Q: What does r²SCAN+rVV10 give for Ag2TeSeS2 in Cc?
A: The volume per atom is 23 Å3/atom.

Task: estimate the r²SCAN result for SrMgCu in C2/m.
Answer: volume per atom 27 Å3/atom

Q: What does r²SCAN give for Hf2Pd2Cu2InAl in P-4m2?
A: The volume per atom is 16 Å3/atom.

Task: estimate the r²SCAN result for Na2Al2SnS6 in C2/m.
Answer: volume per atom 20 Å3/atom

Q: What does r²SCAN give for Ba3Pd9SbP2 in P-3m1?
A: The volume per atom is 22 Å3/atom.

Task: estimate the r²SCAN result for SiC in P42/mnm.
Answer: volume per atom 11 Å3/atom
When SiC (R3m) is measured, the volume is 10.36 Å³/atom (diffraction).

Task: estimate the r²SCAN result for BaPd5Ge2 in Immm.
Answer: volume per atom 19 Å3/atom

Q: What does r²SCAN+rVV10 give for RbNaSn2Br6 in R3?
A: The volume per atom is 35 Å3/atom.

Task: estimate the r²SCAN result for Ti2Al3 in Fdd2.
Answer: volume per atom 16 Å3/atom

Task: estimate the r²SCAN+rVV10 result for AgBi2S4 in Fd-3m.
Answer: volume per atom 25 Å3/atom

Task: estimate the r²SCAN result for Zr2Ir5Sn in Pbam.
Answer: volume per atom 16 Å3/atom

Task: estimate the r²SCAN result for Ga4B6O15 in R3.
Answer: volume per atom 11 Å3/atom

Q: What does r²SCAN give for ErTmF6 in Fm-3m?
A: The volume per atom is 20 Å3/atom.

Q: What does r²SCAN give for YPd3In2 in Pnma?
A: The volume per atom is 19 Å3/atom.

Q: What does r²SCAN+rVV10 give for BaAlPbH in P3m1?
A: The volume per atom is 25 Å3/atom.

Q: What does r²SCAN give for ordered Rb0.75Na0.25F in I4/mmm?
A: The volume per atom is 20 Å3/atom.

Task: estimate the r²SCAN result for Ta6MnSn2 in P-62m.
Answer: volume per atom 18 Å3/atom

Q: What does r²SCAN+rVV10 give for Tl2NbCl6 in I4/mmm?
A: The volume per atom is 26 Å3/atom.

Q: What does r²SCAN+rVV10 give for LaBiO2Br2 in P4mm?
A: The volume per atom is 21 Å3/atom.

Q: What does r²SCAN give for Y2Pd2Sn in C2/c?
A: The volume per atom is 22 Å3/atom.

Q: What does r²SCAN give for Ca5Rh2 in C2/m?
A: The volume per atom is 29 Å3/atom.

Task: estimate the r²SCAN result for Sc11Mg13 in Cmmm.
Answer: volume per atom 23 Å3/atom

Task: estimate the r²SCAN result for BiAsO4 in Cmcm.
Answer: volume per atom 15 Å3/atom
Measurements on BiAsO4 (P21/c) find a volume of 13.35 Å³/atom (diffraction).

Task: estimate the r²SCAN result for ZnNpO4 in Cmmm.
Answer: volume per atom 12 Å3/atom